Ta7Te24I10 (P-1): theory against experiment

Volume. Calculations give 33.81 Å³/atom with r²SCAN+rVV10. Measurements give 32.85 Å³/atom (296 K, diffraction).